CdAg2SnTe4 (I-42m)
functional: GGA-PBEsol
bulk modulus: 45 GPa

trigonal Al₃PBi₂ (P3m1)
functional: GGA-PBEsol
energy of formation: -0.01 eV per atom

tetragonal LaCu₃Si (P4mm)
functional: r²SCAN
density: 6.902 g/cm³
mean distance to the nearest neighbour: 2.552 Å
lattice constant a: 4.163 Å
lattice constant c: 4.965 Å
mean distance from the Cu site to its first shell of neighbours: 2.394 Å

Au5Tl (Cmmm)
functional: GGA-PBEsol
calculated band gap: 0.00 eV

hexagonal Zr₂AgAuZn₂ (P6̄m2), 2.5 GPa
functional: WC
density of states within about 0.2 eV of the Fermi level: 0.551 states/eV per atom

hexagonal Li₁₀N₃Br (P6̄m2)
functional: MACE-MPA-0+D3(BJ) (machine-learned potential)
volume: 12.3 Å³ per atom

tetragonal ordered Sn₀.₂₅Ge₀.₇₅ (P4̄m2), (001)-plane biaxial strain: -0.5%
functional: LDA
density of states within about 0.2 eV of the Fermi level: 0.064 states/eV per atom
energy relative to the unstrained cell: 0.389 meV/atom
mean in-plane stress, positive in tension: -0.525 GPa

CdSiP₂ chalcopyrite, uniaxial [110] strain of +1.2%
functional: r2SCAN+D4
calculated band gap: 1.53 eV
experiment: unstrained CdSiP2 (I-42d): band gap = 2.2 eV